Simulation summary

As measured, unstrained Se2Sn (P-3m1) has a band gap of 1.0 eV. GW (G₀W₀@PBE) predicts that CdI2-type Se2Sn ([1-100]–[0001] shear strain: +5.4%) has a computed band gap of 1.10 eV.
Measurements on CSi (phase not stated) find a formation enthalpy of -65.3 kJ/mol (298 K, marked uncertain). r2SCAN gives 51R-CSi a ΔHf of -0.36 eV/atom.
PBE gives a sheet of Hf4SeS3Te4 (+1% biaxial strain in its plane) (remark: doubtful) a near-Fermi-level density of states (DOS, window half-width ≈ 0.2 eV) of 0.154 states/eV per atom.
PBE predicts that orthorhombic Al3NbNiRu4Ti [Amm2] has a computed band gap of 0.00 eV.
r2SCAN gives rhombohedral CaINZn [R3m] a mean atomic volume of 19.5 Å3/atom.
PET-OMat-S (machine-learned potential) gives trigonal Bi2SbTe3 [P3m1] (remark: doubtful: it includes the strain energy of another functional's geometry) a ΔHf of -0.14 eV/atom.
WC predicts that cubic O4Rh3 [Fd-3m] has a near-Fermi-level density of states (DOS, window half-width ≈ 0.4 eV) of 0.862 states/eV per atom.
When FePt (P4/mmm) is measured, the ordered moment is 2.8 μB (for Fe, by neutron diffraction, on a bulk sample). PBE predicts that L10 FePt [P4/mmm] has an elastic stiffness c12 of 78.02 GPa, an elastic stiffness c13 of 153.4 GPa, an elastic stiffness c33 of 303.8 GPa, an elastic stiffness c44 of 110.8 GPa and a highest spin moment of any atom of 2.944 Bohr magnetons.
EAM (force field) predicts that orthorhombic Al2CoPt2 [Imm2] has a Hill shear modulus of 54.86 GPa and a Young's modulus (Voigt–Reuss–Hill average) of 148.9 GPa.
PBEsol predicts that anti-Ruddlesden-Popper OSb2Sr4 has an a of 4.937 angstrom, a c-axis lattice parameter of 17.12 angstrom, a mass per unit volume of 4.855 g/cm^3 and a mean NN distance of 2.828 angstrom.
PBE gives hexagonal AgBi2 [P6/mmm] a mean atomic volume of 28.8 Å3/atom.
PBE gives PtCu [P3m1] a near-Fermi-level density of states (DOS, window half-width ≈ 0.2 eV) of 0.541 states/eV per atom.
LDA predicts that monoclinic GeNi4Si3Ti4 [Pm] ([010]–[001] shear strain: +4.5%) has a near-Fermi-level density of states (DOS, window half-width ≈ 0.4 eV) of 0.504 states/eV per atom, a strain-induced change in total energy of 9.402 meV per atom and a shear stress of 5.329 GPa.
WC gives a 2D slab of MoReS2Se2 a near-Fermi-level density of states (DOS, window half-width ≈ 0.2 eV) of 0.474 states/eV per atom.
PBE gives trigonal C2HfSi [P3m1] ((11-20) plane strained biaxially by -1%) a strain-induced change in total energy of 2.826 meV per atom and a mean biaxial stress (tension positive) of -3.415 GPa.
SCAN gives rhombohedral AlLa2O6Sc [R-3] ((0001) plane strained biaxially by +0.8%) a hole effective mass (harmonic mean over directions) of 1.046 m0, a strain-induced change in total energy of 1.770 meV per atom and a mean biaxial stress (tension positive) of 3.219 GPa.
PBE predicts that ε-H2Zr has a near-Fermi-level density of states (DOS, window half-width ≈ 0.2 eV) of 0.213 states/eV per atom, a Fermi velocity averaged over the Fermi surface of 4.373 10⁵ m/s, a Hill shear modulus of 29.74 GPa, a Young's modulus (Voigt–Reuss–Hill average) of 83.01 GPa, an elastic stiffness c11 of 221.7 GPa and an elastic stiffness c12 of 94.22 GPa.
GW (G₀W₀@PBEsol) predicts that cubic AlB3P4 [P-43m] (+1.5% [111] uniaxial strain, lateral dimensions fixed) has a computed Eg^dir of 1.461 eV.
Stillinger-Weber (force field) predicts that monoclinic CdSe2Te2Zn3 [Pm] has a lowest optical-branch frequency at the BZ center (negative for an imaginary mode) of 63.29 1/cm.
HSE06 gives tetragonal HfO8Si2Zr [I-4] (uniaxial [001] strain of +2%) a computed band gap of 6.16 eV.
PBEsol predicts that tetragonal Al4CuRu [P4/mmm] (P = 2.5 GPa) has an a of 4.235 angstrom, a c-axis lattice parameter of 5.380 angstrom, a mass per unit volume of 4.690 g/cm^3, a mean NN distance of 2.503 angstrom and a mean distance between the ruthenium site and the 10 closest atoms of 2.538 angstrom.
PBE gives CrW2NbC4 [Pmm2] a near-Fermi-level density of states (DOS, window half-width ≈ 0.2 eV) of 0.387 states/eV per atom.
PBEsol predicts that monoclinic BaHg2Se7Si2 [Pc] ((001) plane strained biaxially by +3%) has a computed band gap of 1.03 eV.
PBE+D3(BJ) predicts that trigonal InSScSi [P3m1] (remark: doubtful) has a near-Fermi-level density of states (DOS, window half-width ≈ 0.2 eV) of 0.181 states/eV per atom.